Q: What does PBEsol give for InSn (P4/mmm) (3 + 3 superlattice)?
A: The density of states within about 0.4 eV of the Fermi level is 0.557 states/eV per atom.

Task: estimate the LDA result for a 2D form of TaS2 (tantalum disulfide) (bilayer, one layer rotated by 180°, S directly above S).
Answer: work function 6.10 eV

Task: estimate the PBE result for tetragonal BaSrTi2O6 (BST50) (#123) (m/n superlattice, m = 2, n = 2).
Answer: volume 12.8 Å³ per atom

Task: estimate the PBEsol result for orthorhombic KTlPb2I6 (#38) (m/n superlattice, m = 1, n = 1).
Answer: volume 40.3 Å³ per atom

Task: estimate the PBEsol result for orthorhombic SrCa (#59) (m/n superlattice, m = 2, n = 2).
Answer: density 2.311 g/cm³, mean distance to the nearest neighbour 3.924 Å, lattice constant a 4.102 Å, lattice constant b 5.472 Å, lattice constant c 8.177 Å and mean distance from Ca to its 12 nearest neighbours 3.996 Å

Q: What does r2SCAN give for tetragonal Al3Au (#139)?
A: The formation energy is -0.10 eV per atom.

Task: estimate the PBE result for tetragonal PtAu (#129) (m/n superlattice, m = 2, n = 2).
Answer: Drude plasma energy (mean over directions) 5.512 eV, Drude plasma energy (in the basal plane) 5.969 eV, Drude plasma energy (along c) 4.459 eV, resistivity times mean free path, ρλ (mean over directions) 8.672 10⁻¹⁶ Ω m², resistivity times mean free path, ρλ (in the basal plane) 7.344 10⁻¹⁶ Ω m² and resistivity times mean free path, ρλ (along c) 13.59 10⁻¹⁶ Ω m²

Task: estimate the LDA result for orthorhombic CdTiCSe (#25).
Answer: computed band gap 0.00 eV

Q: What does MACE-MPA-0+D3(BJ) (machine-learned potential) give for orthorhombic NaAgO (#47) (m/n superlattice, m = 1, n = 1)?
A: The volume is 15.4 Å³ per atom.
In experiments on NaAgO (I-4m2), the volume is 17.37 Å³/atom (diffraction).

Task: estimate the rev-vdW-DF2 result for a 2D form of MoTe2 (molybdenum ditelluride) (two stacked monolayers, same orientation, tellurium over hollow sites) (remark: doubtful).
Answer: binding energy of the two layers 0.357 J/m²

Task: estimate the revPBE+D3(BJ) result for a 2D form of GaSe (gallium selenide).
Answer: formation energy -0.46 eV per atom

Task: estimate the PBE result for monoclinic SnPbP2 (#13) (m/n superlattice, m = 2, n = 2).
Answer: volume 28.2 Å³ per atom

Task: estimate the HSE06@PBE result for a 2D form of InGaSeTe (remark: doubtful).
Answer: electron affinity 3.39 eV

Q: What does LDA give for a 2D form of ZrS2 (zirconium disulfide) (2L, θ = 180°, S aligned over a deeper S atom)?
A: The binding energy of the two layers is 0.177 J/m².

Task: estimate the r2SCAN result for tetragonal TiSnSi2Ge4 (#111) (m/n superlattice, m = 1, n = 1) (remark: doubtful: it includes the strain energy of another functional's geometry).
Answer: formation energy 0.18 eV per atom

Q: What does PBE+D3(BJ) give for a 2D form of PtSSe (bilayer, parallel stacking, Se over Se)?
A: The lattice constant a is 3.643 Å, the mean distance to the nearest neighbour is 2.445 Å, the height between the outermost atoms is 7.415 Å and the spacing of the two layers' centres is 4.868 Å.